First-principles data

With DFT-PBEsol, we obtain for orthorhombic Ta-Nb-Mn compound TaNbMn (space group Imma) (spins alternating (110) planes) a D_calc of 11.79 g/cm^3 and a mean nearest-neighbour distance of 2.607 Å. Calculations on tetragonal mercury zinc selenide Hg2Zn5Se7 (space group I-4m2) with DFT-PBEsol yield a D_calc of 6.312 g/cm^3, a mean nearest-neighbour distance of 2.488 Å, a cell parameter a of 4.062 Å, a unit cell dimension c of 40.83 Å and a ⟨d_NN⟩ (Se site, 4-fold coordination) of 2.503 Å. In the lab, Bi2Se3 (R-3m) shows a density of 7.51 g/cm³ (298 K) and a = 4.14, c = 28.701 Å (rhombohedral, 300 K, hexagonal setting, powder XRD). With DFT-r2SCAN, we obtain for rhombohedral bismuth selenide Bi2Se3 (space group R-3m) a D_calc of 7.871 g/cm^3, a mean nearest-neighbour distance of 2.905 Å, a cell parameter a of 4.143 Å, a unit cell dimension c of 27.88 Å and a ⟨d_NN⟩ (Se site, 6-fold coordination) of 2.934 Å. Calculations on orthorhombic lanthanum cobalt iron silicide La2CoFeSi4 (space group Amm2) with DFT-r2SCAN yield a D_calc of 5.864 g/cm^3, a mean nearest-neighbour distance of 2.509 Å, a cell parameter a of 4.009 Å, a b of 4.141 Å, a unit cell dimension c of 17.23 Å and a ⟨d_NN⟩ (Co site, 4-fold coordination) of 2.293 Å.